Computed values

Calculations on HfS6Zr2 in #162 with rev-vdW-DF2 yield a maximum phonon frequency at Γ (simulation cell) of 320.3 cm-1 and an energy of mixing ΔE_mix (reference states: HfS2 and ZrS2, both in space group P-3m1) of 0.549 meV per atom. With rVV10, we obtain for GaIn3S2SeTe in #8 (remark: doubtful: the gap is so narrow that the bands may be crossed or inverted) a calculated band gap of 0.1 eV. With PET-MAD-S 1.6 (machine-learned potential), we obtain for N5W3Zr2 in #187 (remark: without LO-TO splitting) a top zone-centre optical mode of 614 cm-1. Calculations on CdSSeZn in #115 with r2SCAN meta-GGA yield a static dielectric constant ε0 of 10. Calculations on LiCdAs in P63mc with MS-B86bl yield a V/N of 21 Å3/atom. Calculations on S4Se2Ti3 in #156 with rVV10 yield a V/N of 21 Å3/atom. Calculations on BaMgSrTe3 in #63 with PET-MAD-S 1.6 (machine-learned potential) yield a V/N of 37 Å3/atom. With HSE06 hybrid DFT, we obtain for Ta3In in Pm-3n a mean density of states in a window of roughly ±0.2 eV centred on EF of 1.190 states/eV per atom. Calculations on Pb4Se3Te in #160 with r2SCAN meta-GGA yield a V/N of 40 Å3/atom. Calculations on Rh2Cu3 in R-3m (+1.5% biaxial strain in the (0001) plane) with r2SCAN+SOC yield a mean density of states in a window of roughly ±0.2 eV centred on EF of 0.875 states/eV per atom, an E_strain of 6.693 meV per atom and an average of the two in-plane principal stresses (tension taken as positive) of 5.373 GPa. With vdW-DF2, we obtain for CuF2O2Pb2 in #139 a V/N of 16 Å3/atom. With DFT (PBEsol), we obtain for Nb5Se12TaZr2 in #1 a me* of 0.73 m0. Calculations on Al2BaCaIn2Te8 in #89 (ε_biax = -3% in the (001) plane) with DFT (PBEsol) (remark: without LO-TO splitting) yield a top zone-centre optical mode of 317 cm-1. Calculations on La3MgY2 in #123 (uniaxial [110] strain of -0.75%) with r2SCAN meta-GGA (remark: doubtful: it relaxed to a cell whose proportions differ from the given one's by over 8%) yield a mean density of states in a window of roughly ±0.2 eV centred on EF of 1.411 states/eV per atom, an E_strain of 0.152 meV per atom and a longitudinal stress in uniaxial tension (+) or compression (−) of -0.144 GPa. Calculations on HfNi5 in #65 with r2SCAN meta-GGA yield a V/N of 12 Å3/atom. With DFT (PBEsol), we obtain for As2CsMg2Na in #99 a bulk modulus of 22 GPa. With DFT (PBEsol), we obtain for Co3Cu2In2Ni in #69 a bulk modulus of 163 GPa. Calculations on AlAs2Ga2N in #8 with DFT-LDA yield a mean density of states in a window of roughly ±0.2 eV centred on EF of 0.030 states/eV per atom. With MACE-MPA-0 (machine-learned potential), we obtain for Ba4BiCl5 in #71 an E_form of -2.2 eV atom⁻¹. With r2SCAN meta-GGA, we obtain for Ba2BiIn6Sb in #38 (remark: without LO-TO splitting) a top zone-centre optical mode of 147 cm-1. With r2SCAN meta-GGA, we obtain for silver aluminium diselenide in #84 (remark: doubtful) a Tr(κL)/3 at 300 K of 2.340 W/m-K, a phonon thermal conductivity κph in the plane normal to c at 300 K of 1.185 W/m-K, a c-axis lattice thermal conductivity at 300 K of 4.648 W/m-K and an isotopically pure lattice thermal conductivity κ_pure at 300 K, averaged over x, y and z of 2.385 W/m-K. With HSE06 hybrid DFT, we obtain for CHf6 in #162 a calculated band gap of 0.0 eV. With rVV10, we obtain for AcHNaSb in #187 (+2% [0001] uniaxial strain, lateral dimensions fixed) an E_strain of 2.309 meV per atom and a longitudinal stress in uniaxial tension (+) or compression (−) of 1.532 GPa. Calculations on Ge2Si2TaV in #12 with DFT (PBEsol) yield an E_form of -0.3 eV atom⁻¹. Calculations on Y3SeP2 in Immm with DFT (PBEsol) yield a mean density of states in a window of roughly ±0.2 eV centred on EF of 0.250 states/eV per atom, a Hill shear modulus of 60.82 GPa, an aggregate Young's modulus Y (VRH) of 149.2 GPa, a Voigt-Reuss-Hill Poisson ratio ν_VRH of 0.227, a longitudinal sound speed in the polycrystalline material of 5.837 km/s and a transverse acoustic velocity vT in polycrystalline form of 3.470 km/s. Calculations on Al3CaZn in #107 (in the CaMg3Zn lattice) with BEEF-vdW yield a mean density of states in a window of roughly ±0.2 eV centred on EF of 0.327 states/eV per atom. Calculations on Ag2Pd3Zn in #123 with HSE06 hybrid DFT yield a V/N of 16 Å3/atom. With DFT (PBEsol), we obtain for CdMgSe4Zn2 in #160 (remark: doubtful) a direction-averaged optical dielectric constant of 6.839 and a polarization-averaged long-wavelength refractive index of 2.615. Calculations on Ba2CaSrNb2O9 in P-3m1 with r2SCAN+D3(BJ) yield an E_form of -3.1 eV atom⁻¹. Calculations on HfGa2Al in I4/mmm with DFT (PBEsol) yield a V/N of 17 Å3/atom. Calculations on LaScO3 in P21/m with r2SCAN meta-GGA yield a V/N of 16 Å3/atom. In the lab, LaScO3 (Pnma) shows a volume of 13.31 Å³/atom (diffraction). With DFT-LDA, we obtain for Mo2Nb3Ni3Ru3W in #2 a mean density of states in a window of roughly ±0.4 eV centred on EF of 0.799 states/eV per atom.